Calculated properties

Within DFT (r2SCAN), HfIrPt (Pnma) is found to have a computed band gap of 0.00 eV.
Within hybrid DFT (HSE06), BiCuO2 (R-3m) is found to have a computed band gap of 1.66 eV.
Within DFT (r2SCAN), BeAl2O4 (P-3m1) is found to have a computed band gap of 7.39 eV. In experiments on BeAl2O4 (chrysoberyl, Pnma), the band gap is 9.0 eV (single crystal).
Within DFT (r2SCAN), ScGeSbO6 (P321) is found to have a computed band gap of 3.76 eV.
CsMgInF6 (Imma) was studied in hybrid DFT (HSE06), where its computed band gap equals 6.93 eV.
Cs2BeO2 (P21/c) was studied in r2SCAN+rVV10, where its computed band gap equals 3.59 eV.
beta-Li3VO4 was studied in hybrid DFT (HSE06), where its computed band gap equals 5.74 eV. Experimentally, it has an optical gap of 3.87 eV (single crystal, UV-visible transmission edge).
Within DFT (PBEsol), Mg2HfRh (P4/nmm) is found to have a computed band gap of 0.00 eV.